DFT results

[PET-MAD-S 1.6 (machine-learned potential)] ZnP₂ (zinc diphosphide) (I4₁22, no. 98) (remark: without LO-TO splitting): highest Γ-point phonon frequency = 458 1/cm
[r2SCAN meta-GGA] ZrTa₂Rh₉ (P3̄m1, no. 164) (remark: without LO-TO splitting): highest Γ-point phonon frequency = 253 1/cm
[HSE06 hybrid DFT] Mg2GeO4 (I-42m) (remark: without LO-TO splitting): highest Γ-point phonon frequency = 775 1/cm [expt.: Mg2GeO4 (Fd-3m): highest zone-centre phonon = 777 cm⁻¹ (powder, Raman)]
[r2SCAN meta-GGA] BaCa2PAs (P4mm), on the lattice of BaCa2PSb (remark: without LO-TO splitting): highest Γ-point phonon frequency = 305 1/cm
[DFT (PBEsol)] baddeleyite-type TiO2 (P21/c) (remark: without LO-TO splitting): highest Γ-point phonon frequency = 779 1/cm [expt.: TiO2 (rutile, P42/mnm): highest zone-centre phonon = 826 cm⁻¹ (Raman)]
[r2SCAN meta-GGA] Cs₂Sb₂STe₂Se (P1, no. 1), constrained to the Rb₂Sb₂STe₂Se lattice (remark: without LO-TO splitting): highest Γ-point phonon frequency = 338 1/cm
[DFT (PBEsol)] SrMgAg₅ (I4̄m2, no. 119), -1.5% uniaxial deformation along [001] (remark: without LO-TO splitting): highest Γ-point phonon frequency = 285 1/cm
[DFT (PBEsol)] Ca₂MgPAs (Cmc2₁, no. 36), +2.4% isotropic strain within the (010) plane (remark: without LO-TO splitting): highest Γ-point phonon frequency = 335 1/cm
[DFT (PBEsol)] SrRhGa6 (P4/mmm) (remark: without LO-TO splitting): highest Γ-point phonon frequency = 238 1/cm
[DFT (PBEsol)] SnHg₂Zn₂Te₅ (R3m, no. 160) (remark: without LO-TO splitting): highest Γ-point phonon frequency = 175 1/cm
[DFT (PBEsol)] K₂MgTe₂ (Ibam, no. 72), constrained to the K₂CdTe₂ lattice (remark: without LO-TO splitting): highest Γ-point phonon frequency = 283 1/cm
[DFT (PBEsol)] CdSnSTe (Pmm2, no. 25), constrained to the CdHgSTe lattice (remark: without LO-TO splitting): highest Γ-point phonon frequency = 286 1/cm
[r2SCAN meta-GGA] Cu₂IrZn (P4/mmm, no. 123) (remark: without LO-TO splitting): highest Γ-point phonon frequency = 239 1/cm
[MACE-MPA-0 (machine-learned potential)] Sn₄SSeTe₂ (R3m, no. 160) (remark: without LO-TO splitting): highest Γ-point phonon frequency = 186 1/cm
[rVV10] SrCa2SiCl2 (Immm) (remark: without LO-TO splitting): highest Γ-point phonon frequency = 280 1/cm
[DFT (PBEsol)] FrK₃F₄ (Cmmm, no. 65) (remark: without LO-TO splitting): highest Γ-point phonon frequency = 272 1/cm